According to PBEsol, GaBAs2 (P-4m2) has a polycrystalline shear modulus in the Voigt-Reuss-Hill approximation of 67.26 GPa, an E_Hill of 163.6 GPa, an elastic modulus C11 of 192.3 GPa, an elastic modulus C12 of 29.02 GPa and an elastic modulus C13 of 60.93 GPa.
According to PET-MAD-S 1.6 (machine-learned potential), MoHfC (P31m) has a polycrystalline shear modulus in the Voigt-Reuss-Hill approximation of 111.5 GPa, an E_Hill of 286.6 GPa, an elastic modulus C11 of 368.0 GPa, an elastic modulus C12 of 141.5 GPa, an elastic modulus C13 of 150.2 GPa and an elastic modulus C33 of 382.1 GPa.
According to PET-OMat-S (machine-learned potential), L12 titanium trialuminide (Pm-3m) has a polycrystalline shear modulus in the Voigt-Reuss-Hill approximation of 64.46 GPa, an E_Hill of 159.4 GPa, an elastic modulus C11 of 172.3 GPa, an elastic modulus C12 of 65.33 GPa, an elastic modulus C44 of 73.03 GPa and a Voigt-Reuss-Hill Poisson ratio ν_VRH of 0.237. In the lab, TiAl3 (I4/mmm) shows a Poisson's ratio of 0.18. In the lab, TiAl3 (tI8, I4/mmm) shows a shear modulus of 93 GPa (polycrystal, average of single-crystal constants). In the lab, TiAl3 (I4/mmm) shows a Young's modulus of 215 GPa.
At the MACE-MPA-0 (machine-learned potential) level, AlB3N2P2 (R3m) shows a polycrystalline shear modulus in the Voigt-Reuss-Hill approximation of 72.93 GPa, an E_Hill of 192.4 GPa, an elastic modulus C11 of 277.8 GPa, an elastic modulus C12 of 161.8 GPa, an elastic modulus C13 of 93.37 GPa and an elastic modulus C33 of 345.8 GPa.
At the PET-MAD-S 1.6 (machine-learned potential) level, K4GeCS6 (P-62m) shows a polycrystalline shear modulus in the Voigt-Reuss-Hill approximation of 7.62 GPa, an E_Hill of 20.50 GPa, a Voigt-Reuss-Hill Poisson ratio ν_VRH of 0.345, a longitudinal wave speed c_L in a polycrystal of 3.887 km s⁻¹, a polycrystalline shear wave velocity of 1.890 km s⁻¹ and an elastic Debye temperature θ_D of 207.9 K.
According to GFN1-xTB (tight binding), ordered AlP0.75As0.25 (R3m) has a polycrystalline shear modulus in the Voigt-Reuss-Hill approximation of 35.45 GPa, an E_Hill of 90.81 GPa, an elastic modulus C11 of 124.2 GPa, an elastic modulus C12 of 45.52 GPa, an elastic modulus C13 of 37.24 GPa and an elastic modulus C33 of 132.5 GPa.
According to r²SCAN, ordered In0.5Al0.5N (P3m1) has a polycrystalline shear modulus in the Voigt-Reuss-Hill approximation of 81.89 GPa, an E_Hill of 211.5 GPa, an elastic modulus C11 of 278.2 GPa, an elastic modulus C12 of 111.5 GPa and an elastic modulus C13 of 98.24 GPa.
According to SevenNet-l3i5 (machine-learned potential), AlSc2N3 (I4/mmm) has a polycrystalline shear modulus in the Voigt-Reuss-Hill approximation of 136.8 GPa, an E_Hill of 338.4 GPa, an elastic modulus C11 of 410.3 GPa, an elastic modulus C12 of 103.5 GPa, an elastic modulus C13 of 137.2 GPa and an elastic modulus C33 of 355.7 GPa.
At the MACE-MPA-0 (machine-learned potential) level, Al5GaN3As3 (P3m1) shows a polycrystalline shear modulus in the Voigt-Reuss-Hill approximation of 36.31 GPa, an E_Hill of 97.74 GPa, an elastic modulus C11 of 136.2 GPa, an elastic modulus C12 of 78.30 GPa, an elastic modulus C13 of 84.21 GPa and an elastic modulus C33 of 207.3 GPa.
According to BLYP+D3(BJ), alpha-magnesium antimonide (lattice fixed to that of Mg3Bi2) has a polycrystalline shear modulus in the Voigt-Reuss-Hill approximation of 14.30 GPa, an E_Hill of 37.66 GPa, an elastic modulus C11 of 66.70 GPa, an elastic modulus C12 of 29.83 GPa, an elastic modulus C13 of 11.38 GPa and an elastic modulus C33 of 70.40 GPa. Experimentally, unstrained Mg3Sb2 (P-3m1) has a shear modulus of 15.7 GPa (resonant ultrasound spectroscopy) and a Young's modulus of 41 GPa (approximate value).
According to PET-OMat-S (machine-learned potential), ordered W0.5Mo0.5GeSi (Cm) has a polycrystalline shear modulus in the Voigt-Reuss-Hill approximation of 138.1 GPa, an E_Hill of 330.6 GPa, a Voigt-Reuss-Hill Poisson ratio ν_VRH of 0.197, a longitudinal wave speed c_L in a polycrystal of 6.310 km s⁻¹, a polycrystalline shear wave velocity of 3.876 km s⁻¹ and an elastic Debye temperature θ_D of 522.4 K.
At the SevenNet-l3i5 (machine-learned potential) level, ordered In0.5Ga0.5N (P3m1) shows a polycrystalline shear modulus in the Voigt-Reuss-Hill approximation of 63.99 GPa, an E_Hill of 166.7 GPa, an elastic modulus C11 of 228.3 GPa, an elastic modulus C12 of 105.4 GPa, an elastic modulus C13 of 81.68 GPa and an elastic modulus C33 of 273.5 GPa.
At the SCC-DFTB (tight binding) level, Si (Ia-3) shows a polycrystalline shear modulus in the Voigt-Reuss-Hill approximation of 58.21 GPa, an E_Hill of 146.4 GPa, an E − E(Cmcm) of 73.59 meV/atom, a Voigt-Reuss-Hill Poisson ratio ν_VRH of 0.258, a hardness (Vickers, empirical estimate) of 8.789 GPa and a longitudinal wave speed c_L in a polycrystal of 8.411 km s⁻¹. Experimentally, Si (Fd-3m) has a shear modulus of 64.5 GPa, a Young's modulus of 169 GPa (single crystal, bulk crystal), a Poisson's ratio of 0.279, a microindentation hardness of 1150 kgf/mm², or 11.28 GPa and a longitudinal speed of sound of 8.43 km/s (approximate, anisotropic).
At the PET-OMat-S (machine-learned potential) level, zinc-blende gallium bismuthide shows a polycrystalline shear modulus in the Voigt-Reuss-Hill approximation of 18.56 GPa, an E_Hill of 47.45 GPa, an elastic modulus C11 of 52.40 GPa, an elastic modulus C12 of 27.33 GPa, an elastic modulus C44 of 24.15 GPa and a Voigt-Reuss-Hill Poisson ratio ν_VRH of 0.278.
According to PET-OMat-S (machine-learned potential), ordered YRuGe0.5Si0.5 (Pmn21) has a polycrystalline shear modulus in the Voigt-Reuss-Hill approximation of 49.68 GPa and an E_Hill of 131.1 GPa.
At the PET-OMat-S (machine-learned potential) level, GaAl2Sb2As (Imm2) shows a polycrystalline shear modulus in the Voigt-Reuss-Hill approximation of 31.04 GPa, an E_Hill of 77.38 GPa, a Voigt-Reuss-Hill Poisson ratio ν_VRH of 0.246, a hardness (Vickers, empirical estimate) of 4.687 GPa, a longitudinal wave speed c_L in a polycrystal of 4.588 km s⁻¹ and a polycrystalline shear wave velocity of 2.662 km s⁻¹.
At the MEAM (force field) level, PdNi6 (R-3) shows a polycrystalline shear modulus in the Voigt-Reuss-Hill approximation of 80.03 GPa, an E_Hill of 210.2 GPa, an elastic modulus C11 of 319.1 GPa, an elastic modulus C12 of 134.3 GPa, an elastic modulus C13 of 110.3 GPa and an elastic modulus C33 of 341.2 GPa.
According to PBEsol, zinc-blende gallium(III) nitride has a polycrystalline shear modulus in the Voigt-Reuss-Hill approximation of 105.7 GPa, an E_Hill of 267.1 GPa, an elastic modulus C11 of 270.4 GPa, an elastic modulus C12 of 147.2 GPa and an elastic modulus C44 of 151.6 GPa. Measurements on it find a C11 of 285 GPa (4.7 K, picosecond acoustics). Measurements on GaN (F-43m) find a Young's modulus of 293 GPa (film, Berkovich nanoindentation), a C12 of 149 GPa (film, 515 nm, 295 K, surface Brillouin scattering) and a C44 of 157.7 GPa (film, 515 nm, 295 K, surface Brillouin scattering). Measurements on GaN (P63mc) find a shear modulus of 118 GPa.
At the MACE-MPA-0 (machine-learned potential) level, ScLiAg2F6 (Fm-3m) (at 6 GPa) shows a polycrystalline shear modulus in the Voigt-Reuss-Hill approximation of 32.31 GPa, an E_Hill of 86.14 GPa, an elastic modulus C11 of 138.2 GPa, an elastic modulus C12 of 59.97 GPa, an elastic modulus C44 of 28.44 GPa and a Voigt-Reuss-Hill Poisson ratio ν_VRH of 0.333.
At the PBEsol level, Cd2SeTe (P-4m2) shows a polycrystalline shear modulus in the Voigt-Reuss-Hill approximation of 14.53 GPa, an E_Hill of 39.46 GPa and an E − E(R3m) of -3.31 meV/atom.
At the r²SCAN level, zinc-blende lithium bromide shows a polycrystalline shear modulus in the Voigt-Reuss-Hill approximation of 7.03 GPa, an E_Hill of 18.96 GPa, an energy difference ΔE vs. the rock salt (B1) structure of 2.29 meV/atom, a Voigt-Reuss-Hill Poisson ratio ν_VRH of 0.348 and a longitudinal wave speed c_L in a polycrystal of 3.253 km s⁻¹. When LiBr (Fm-3m) is measured, the Poisson's ratio is 0.256 (298 K, isotropic value quoted from compiled elastic data). When LiBr (NaCl structure, Fm-3m) is measured, the shear modulus is 15.02 GPa (polycrystal, 298 K, Voigt-Reuss-Hill average of single-crystal constants, from single-crystal elastic constants), the Young's modulus is 37.67 GPa (polycrystal, 298 K, Voigt-Reuss-Hill average of single-crystal constants, from single-crystal elastic constants) and the longitudinal speed of sound is 3.622 km/s (polycrystal, derived from elastic constants and density, VRH average).
According to MACE-MPA-0 (machine-learned potential), VTi2Hf2N5 (I4/mmm) has a polycrystalline shear modulus in the Voigt-Reuss-Hill approximation of 118.5 GPa, an E_Hill of 306.1 GPa, an elastic modulus C11 of 434.6 GPa, an elastic modulus C12 of 193.0 GPa, an elastic modulus C13 of 144.4 GPa and an elastic modulus C33 of 383.6 GPa.
At the PET-OMat-S (machine-learned potential) level, Mo2SiGe3 (Pm) shows a polycrystalline shear modulus in the Voigt-Reuss-Hill approximation of 95.51 GPa, an E_Hill of 237.3 GPa, a Voigt-Reuss-Hill Poisson ratio ν_VRH of 0.242, a longitudinal wave speed c_L in a polycrystal of 6.019 km s⁻¹, a polycrystalline shear wave velocity of 3.511 km s⁻¹ and an elastic Debye temperature θ_D of 463.6 K.
According to MACE-MPA-0 (machine-learned potential), ordered Sn0.25Si0.75O2 (Immm) has a polycrystalline shear modulus in the Voigt-Reuss-Hill approximation of 150.3 GPa, an E_Hill of 375.1 GPa, a Voigt-Reuss-Hill Poisson ratio ν_VRH of 0.248, a longitudinal wave speed c_L in a polycrystal of 9.494 km s⁻¹, a polycrystalline shear wave velocity of 5.496 km s⁻¹ and an elastic Debye temperature θ_D of 866.6 K.